LuY2O4Cl (space group No. 123), pressure: 6 GPa by PBE -> electron band mass 0.53 m0
MnAu2 (space group No. 139), (001) in-plane biaxial strain of +0.8% by PET-OMat-S (machine-learned potential) -> volume per atom 17.0 Å3/atom
SrSnO3 (space group No. 74), pressure: 2.5 GPa by r2SCAN -> enthalpy difference with respect to the Pm-3m structure -32.84 meV atom⁻¹
In2GaBAs4 (space group Pm) by SevenNet-0 (machine-learned potential) -> lowest optical-branch frequency at the BZ center (negative for an imaginary mode) 40.20 cm^-1
MnSn2 (space group No. 140), uniaxial strain ∥ [100]: -0.5% by PBE -> magnetization M 0.72 μB/atom
InAlSb2 (space group R3m), at 2 GPa by HSE06@PBE -> theoretical bandgap 1.08 eV
PbZr3O4F6 (space group No. 225), pressure: 8 GPa by PBEsol -> volume per atom 11.1 Å3/atom
CoFeB (space group No. 46), (001) in-plane biaxial strain of +1.6% by PBEsol -> density of states within about 0.2 eV of the Fermi energy 0.731 states/eV per atom, spin polarization near the Fermi level -26.13 %, largest atomic spin magnetic moment 1.990 μ_B, average of the two in-plane principal stresses (tension taken as positive) 7.090 GPa
CaF2-type NiSi2, pressure: 8 GPa by PET-MAD-S 1.6 (machine-learned potential) -> volume per atom 12.4 Å3/atom; vs measured: NiSi2 (Fm-3m) at ambient pressure: volume 13.17 Å³/atom (diffraction)
ordered Sn0.375Si0.125Ge0.5 (space group No. 156), under uniaxial strain of +3% in the [0001] direction, other dimensions fixed by PBE -> density of states within about 0.2 eV of the Fermi energy 0.203 states/eV per atom, energy relative to the unstrained structure 7.275 meV atom⁻¹, uniaxial stress (+ tensile, − compressive) 2.907 GPa
In3P2As (space group No. 119) by PBE -> volume per atom 27.4 Å3/atom
C (space group No. 166), +1.6% biaxial strain in (0001), no Poisson relaxation by rev-vdW-DF2 -> energy relative to the unstrained structure 16.54 meV atom⁻¹, average of the two in-plane principal stresses (tension taken as positive) 17.93 GPa